Calculated properties

Crystal & Space group & System & Method & Remark & Result & lab value \\
\hline
CuPS & Pnma & - & OFR2 & - & density of states within about 0.4 eV of the Fermi level 0.095 states/eV per atom & - \\
C49 zirconium disilicide & - & (001) biaxial strain, ε = -3% & PBEsol & - & volume 16 Å³/atom & unstrained ZrSi2 (Cmcm): volume 16.79 Å³/atom (diffraction) \\
Y2AuCu & P4/mmm, No. 123 & - & PET-MAD-S 1.6 (machine-learned potential) & - & shear modulus (Hill average) 32.17 GPa; Young's modulus (Hill average) 84.86 GPa; elastic constant C11 120.7 GPa; elastic constant C12 53.39 GPa; elastic constant C13 58.03 GPa; elastic constant C33 123.1 GPa & - \\
SrLaAgIn & F-43m, No. 216 & - & LAK & - & density of states within about 0.2 eV of the Fermi level 0.712 states/eV per atom; mean Fermi velocity 4.080 10⁵ m/s & - \\
Ag3SO4F & P-43m, No. 215 & at 16 GPa & r²SCAN & - & lowest optical phonon at the zone centre (negative if imaginary) -71.62 cm⁻¹ & - \\
distrontium germanide (Sr2Ge) & Fm-3m, No. 225 & - & WC & - & bulk modulus 30 GPa & - \\
CaCu & Cmcm, No. 63 & - & WC & - & density of states within about 0.2 eV of the Fermi level 0.538 states/eV per atom; mean Fermi velocity 5.553 10⁵ m/s & - \\
B2NP & P-4m2, No. 115 & biaxially strained by +2% in the (001) plane, cell otherwise fixed & GFN1-xTB (tight binding) & - & calculated band gap 2.9 eV & - \\
Rb3K3OSe2 & Fmm2, No. 42 & - & r²SCAN & - & volume 31 Å³/atom & - \\
Mg3Be2CdTe6 & Cm, No. 8 & - & PBEsol & - & hole mass (harmonic mean over directions) 0.402 m_e; shear modulus (Hill average) 16.76 GPa; Young's modulus (Hill average) 44.46 GPa; highest zone-centre vibration of the computed cell 441.4 cm⁻¹; energy of mixing from Be5CdTe6 and Mg5CdTe6 in the P31m structure 37.54 meV/atom; Poisson's ratio (Hill average) 0.327 & - \\
MgNbAl4 & F-43m, No. 216 & - & HSE06 & without LO-TO splitting & highest zone-center phonon frequency 528 cm-1 & - \\
Y2La2ON3 & Pm, No. 6 & - & PBEsol & - & mean distance from the Y site to its 6 nearest neighbours 2.440 Å & - \\